Calculated properties

1. orthorhombic C$_{2}$InZr$_{4}$ [Cmcm, No. 63]: r²SCAN shear modulus 93 GPa, Young's modulus 232 GPa
2. (01-11) trigonal La$_{2}$OSc$_{2}$ surface [P-3m1, No. 164]: r²SCAN surface energy 0.78 J/m²
3. D03 NbTi$_{3}$, start: PBEsol: G0W0 from PBEsol lifetime of electrons at 2 eV by G0W0 from PBEsol 3.36 fs, inelastic mean free path of electrons at 2 eV by G0W0 from PBEsol 1.5 nm, lifetime of holes at 2 eV by G0W0 from PBEsol 2.2 fs, inelastic mean free path of holes at 2 eV by G0W0 from PBEsol 0.7 nm, inelastic mean free path of electrons at 5 eV by G0W0 from PBEsol 0.5 nm
4. cubic Cr$_{4}$Se$_{8}$Si [F-43m, No. 216]: Boltzmann equation in r2SCAN share of the lattice thermal conductivity that is tunnelling between modes at 300 K by the Boltzmann equation in r2SCAN 1.35 %, mean width of the phonons, as a share of their frequency, at 300 K by the Boltzmann equation in r2SCAN 0.85 %
5. monoclinic BaMn$_{2}$O$_{14}$Si$_{4}$Sr$_{2}$ [C2, No. 5]: r²SCAN shear modulus 43 GPa, Young's modulus 114 GPa
6. cubic ordered In$_{0.125}$Ga$_{0.875}$As [F-43m, No. 216]: r²SCAN lattice thermal conductivity along a at 300 K by the Boltzmann equation in r2SCAN 24.94 W/(m K), lattice thermal conductivity along b at 300 K by the Boltzmann equation in r2SCAN 24.94 W/(m K), lattice thermal conductivity along c at 300 K by the Boltzmann equation in r2SCAN 24.94 W/(m K), free path beyond which half of the heat is carried at 300 K by the Boltzmann equation in r2SCAN 259.1 nm, mean lattice thermal conductivity with one isotope of each element at 300 K by the Boltzmann equation in r2SCAN 25.43 W/(m K), share of the heat-carrying phonons' scattering that is by four-phonon collisions at 300 K by the Boltzmann equation in r2SCAN 9.6 %
7. orthorhombic O$_{9}$SrTi$_{4}$ [Pmmn, No. 59]: r²SCAN volume 12.4 Å³ per atom
8. monoclinic GeIn$_{2}$Na$_{2}$S$_{6}$ [Cc, No. 9]: r²SCAN computed least direct gap 2.81 eV [measured: band gap 3.17 eV (powder, 298 K, UV-vis diffuse reflectance)]
9. orthorhombic Cd$_{2}$S$_{3}$Zn [Cmc2$_{1}$, No. 36]: r2SCAN+rVV10 bulk modulus 68 GPa
10. hexagonal P$_{3}$Sc$_{5}$ [P6$_{3}$/mcm, No. 193], wavelength: 520, thickness: 10: r2SCAN+rVV10 yellowness b* 2, chroma C* 8, share of sunlight that a flat surface absorbs 53 %, transmittance of daylight through a film 10 nm thick 44 %, width of the hyperbolic range of photon energy 0.00 eV, contrast of the reflectance between polarisations at 520 nm 2 points
11. monoclinic Bi$_{7}$Cs$_{3}$Se$_{12}$ [Cm, No. 8]: HSE computed band gap 1.14 eV
12. hexagonal Ba$_{5}$O$_{12}$Pa$_{3}$ [P-62m, No. 189]: r²SCAN bulk modulus 92 GPa
13. tetragonal BeCdGe$_{2}$P$_{4}$ [I-4, No. 82]: r2SCAN+rVV10 shear modulus 51 GPa, Young's modulus 128 GPa
14. A15 SnZr$_{3}$: r²SCAN formation energy -0.40 eV per atom
15. inverse trirutile Mn$_{2}$O$_{6}$Te [P4$_{2}$/mnm, No. 136]: HSE highest vibration at Γ, without the longitudinal shift, in HSE06 783 cm⁻¹, strength of the strongest infrared line in HSE06 2849 km/mol per formula unit, strength per volume of all the infrared lines in HSE06 74.04 km/mol per Å³, share of the strongest infrared line in the strength of all, in HSE06 39 %, frequency of the strongest infrared line in HSE06 490 cm⁻¹
16. monoclinic La$_{2}$MgO$_{6}$Pd [P2$_{1}$/c, No. 14]: r2SCAN, from the elastic constants longitudinal sound speed of a polycrystal 6.12 km/s, shear sound speed of a polycrystal 3.35 km/s, Debye temperature from the elastic constants 479 K
17. trigonal LaO$_{6}$SbZr [P312, No. 149]: r2SCANh computed least direct gap 4.93 eV, computed band gap with spin-orbit coupling 4.93 eV, density 5.72 g/cm³, energy above competing phases 50 meV/atom
18. tetragonal Cu$_{2}$MgSe$_{4}$Si [I-42m, No. 121]: strained cells' levels (r2SCAN, without spin-orbit coupling) holes' deformation potential 0.9 eV
19. tetragonal Cu$_{2}$O$_{4}$RaSr [P4/mmm, No. 123]: r2SCAN+U free path beyond which half of the heat is carried at 300 K by the Boltzmann equation in r2SCAN+U 13.3 nm, share of the heat-carrying phonons' scattering that is by four-phonon collisions at 300 K by the Boltzmann equation in r2SCAN+U 5.9 %, share of the lattice thermal conductivity in r2SCAN+U at 300 K that is left in grains of 50 nm 61.5 %
20. Mg2CdZnS4 [Pmn21], temperature: 300: Boltzmann equation in r2SCAN mean lattice thermal conductivity in r2SCAN at 300 K 8.16 W/(m K), lattice thermal conductivity in its worst direction at 300 K by the Boltzmann equation in r2SCAN 6.55 W/(m K), ratio of the best direction's lattice thermal conductivity to the worst's at 300 K by the Boltzmann equation in r2SCAN 1.49, mean width of the phonons, as a share of their frequency, at 300 K by the Boltzmann equation in r2SCAN 1.21 %, share of the lattice thermal conductivity that is tunnelling between modes at 300 K by the Boltzmann equation in r2SCAN 1.75 %
21. orthorhombic AlGa$_{2}$N$_{3}$ [Cmc2$_{1}$, No. 36]: an optimally tuned hybrid (PBE-based) tuned share of exact exchange at short range 26.8 %, spread of the Wannier function that it's tuned on 1.39 Å²
22. orthorhombic FO$_{3}$ScTe [Pnna, No. 52]: r²SCAN lattice thermal conductivity in its best direction at 300 K by the Boltzmann equation in r2SCAN 2.89 W/(m K)
23. hexagonal AlCeNi [P-62m, No. 189]: r²SCAN density 6.84 g/cm³, energy above competing phases -31 meV/atom, cohesive energy 4.62 eV/atom, states at Fermi level 0.64 per eV per atom
24. strontianite (CO$_{3}$Sr) [Pnma, No. 62]: HSE computed band gap 6.44 eV